With rev-vdW-DF2, we obtain for substitutional S on the O site in a sheet of NiO2 (on 1 of 24 sublattice sites) a computed widest gap in the density of states around EF of 1.215 eV and a computed electronic gap between occupied and empty levels of 1.215 eV. Calculations on Te substituting for Se in BeAg2SiSe4 [I-4] (1 in 16) with M06-SX yield a computed widest gap in the density of states around EF of 2.593 eV and a computed electronic gap between occupied and empty levels of 2.593 eV. With GW (G₀W₀@r²SCAN), we obtain for a neutral O vacancy (next to 1 Al and 2 Nb) in orthorhombic AlNbO4 [#18] (supercell of 24 atoms) a computed widest gap in the density of states around EF of 2.194 eV and a computed electronic gap between occupied and empty levels of 1.226 eV. With DD-r²SCANH, we obtain for epsilon-InSe a computed widest gap in the density of states around EF of 1.491 eV and a computed electronic gap between occupied and empty levels of 1.491 eV. When it is measured, the band gap is 1.31 eV (4 K, near-band-edge photoluminescence peak). With r²SCAN+rVV10, we obtain for substitutional Nb on the W site (next to 6 Se) in trigonal ordered W0.75Mo0.25Se0.75Te1.25 [#156] (on 1 of 9 sublattice sites) a computed widest gap in the density of states around EF of 0.271 eV and a computed electronic gap between occupied and empty levels of 0.000 eV. With HSE, we obtain for a neutral Sb vacancy (next to 3 Al and 1 In) in triclinic InAl2AsSb2 [#1] (supercell of 24 atoms) a computed widest gap in the density of states around EF of 0.247 eV and a computed electronic gap between occupied and empty levels of 0.000 eV. With GGA-PBEsol, we obtain for hexagonal MoN2 [#187] a computed widest gap in the density of states around EF of 0.998 eV and a computed electronic gap between occupied and empty levels of 0.998 eV. Calculations on triclinic In2Cu2Hf3Se8 [#2] with HLE16 yield a computed widest gap in the density of states around EF of 0.640 eV and a computed electronic gap between occupied and empty levels of 0.640 eV. With WC, we obtain for orthorhombic NaLi2AsO4 [#31] a computed widest gap in the density of states around EF of 4.249 eV and a computed electronic gap between occupied and empty levels of 4.249 eV. With GGA-PBEsol, we obtain for CdSiP2 [I-42d] a computed widest gap in the density of states around EF of 1.243 eV and a computed electronic gap between occupied and empty levels of 1.243 eV. When it is measured, the band gap is 2.1 eV (single crystal). With HISS, we obtain for VGeO4 [I-4] (remark: doubtful) a computed widest gap in the density of states around EF of 4.074 eV. Calculations on a neutral Cr vacancy (site 4 of 4) in monoclinic KCr3S5 [#12] (supercell of 36 atoms) with r²SCAN (remark: not the ground state) yield a computed widest gap in the density of states around EF of 0.619 eV and a computed electronic gap between occupied and empty levels of 0.000 eV. Calculations on trigonal CsPbIrH6 [#156] with r²SCAN yield a computed widest gap in the density of states around EF of 2.362 eV and a computed electronic gap between occupied and empty levels of 2.362 eV. Calculations on cubic In2Ge2O7 [#227] with HSE12s yield a computed widest gap in the density of states around EF of 3.731 eV and a computed electronic gap between occupied and empty levels of 3.731 eV. When In2Ge2O7 (C2/m) is measured, the band gap is 4.43 eV. Calculations on substitutional Fe on the Al site (6-fold site) in sillimanite (Al2SiO5) [#62] (on 1 of 8 sublattice sites) with GW (G₀W₀@r²SCAN) yield a computed widest gap in the density of states around EF of 4.844 eV and a computed electronic gap between occupied and empty levels of 4.844 eV. Experimentally, undoped Al2SiO5 (Pnma) has a band gap of 9.1 eV (single crystal, XPS valence edge plus core-level electron energy loss onset). Calculations on a neutral Te vacancy (site 2 of 2) in rhombohedral ordered ZnS0.4Se0.2Te0.4 [#160] (supercell of 40 atoms) with GW (G₀W₀@r²SCAN) yield a computed widest gap in the density of states around EF of 1.611 eV and a computed electronic gap between occupied and empty levels of 1.611 eV.